Crystal & Space group & Method & Formation energy per atom [eV atom⁻¹] & experimental value \\
\hline
BaF4Fe & Cmc2_1 & revPBE & -2.8 & - \\
tetragonal AuCsI3 perovskite & - & r2SCAN meta-GGA & -0.8 & - \\
Bi2Mo2O9 & P2_1/c & r2SCAN meta-GGA & -1.9 & - \\
potassium hydride & Fm-3m & BEEF-vdW & -0.3 & formation enthalpy -13.6 kcal/mol (298 K) \\
GaHfPd2 & Fm-3m & B3LYP & -0.8 & - \\
InPd2Ti & Fm-3m & r²SCAN+D3 & -0.6 & - \\
Co2Si & Pnma & HSE06 hybrid DFT & -0.2 & formation enthalpy -115.9 kJ/mol (298 K) \\
In3La & Pm-3m & vdW-DF2 & -0.4 & formation enthalpy -209 kJ/mol (AuCu3 type, 298 K, calorimetry) \\
defect chalcopyrite cadmium thiogallate & I-4 & HSEsol & -0.8 & - \\
tetragonal spinel lithium zinc niobate & P4_322 & HSEsol & -2.4 & - \\
iron disilicide & Cmce & r²SCAN+D3 & -0.3 & formation enthalpy -19.4 kcal/mol (β-lebeauite, 298 K) \\
Cu2Y & Imma & PET-OMATPES (a learned potential that was trained on r²SCAN), at its own relaxed structure and not DFT's & -0.3 & - \\
Cr5Ge3 & I4/mcm & SCAN & 0.0 & - \\
B19 PtTi & Pmma & revPBE+D3 & -1.0 & - \\
CMgNi3 & Pm-3m & B3LYP & -0.1 & - \\
ZrSeS & P3m1 & DFT (PBE) & -1.5 & - \\
B2 IrZr & - & B3LYP & -1.0 & - \\
Sr2SnS3F2 & Pnma & HSE06+D3 & -2.4 & - \\
B1 strontium oxide & - & SCAN & -3.0 & formation enthalpy -592 kJ/mol (298 K, Kubaschewski thermochemical tables) \\
B12H10O24Zn & P2_1/c & HSE06 hybrid DFT & -2.0 & - \\
layered perovskite lanthanum dititanate & P2_1 & vdW-DF-cx & -3.5 & - \\
NaMnF3 & Pnma & r2SCAN meta-GGA & -2.9 & - \\
Li2Pt3B & P4332 & DFT (PBEsol) & -0.6 & - \\
spinel manganese ferrite & Fd-3m & r²SCAN0 & -2.1 & formation enthalpy -1228.8 kJ/mol (cubic, 298 K) \\
pyrite-type NiSe2 & Pa-3 & r²SCAN0 & -0.7 & formation enthalpy -108.9 kJ/mol, or -0.3762 eV/atom (298 K, quoted from Gmelin's Handbook of Inorganic Chemistry) \\
Bi2CaMg2 & P-3m1 & BLYP & -0.7 & - \\
cementite (iron carbide) & - & DFT (PBEsol) & 0.0 & formation enthalpy 21 kJ/mol (cementite) \\
alpha-zinc molybdate & - & r²SCAN+D4 & -2.0 & formation enthalpy -1139.7 kJ/mol \\
stibiocolumbite (NbO4Sb) & - & r²SCAN+D4 & -2.3 & - \\
rock-salt gadolinium arsenide & - & HSEsol & -1.7 & formation enthalpy -74.4 kcal/mol, or -1.61 eV/atom (NaCl structure) \\
ilmenite nickel titanate & - & B3LYP & -2.6 & formation enthalpy -1202.4 kJ/mol, or -2.4924 eV/atom (298 K) \\
B33 PdZr & - & r²SCAN0 & -0.8 & PdZr (Cm): formation enthalpy -122.6 kJ/mol (high-temperature mixing calorimetry at 1400 K) \\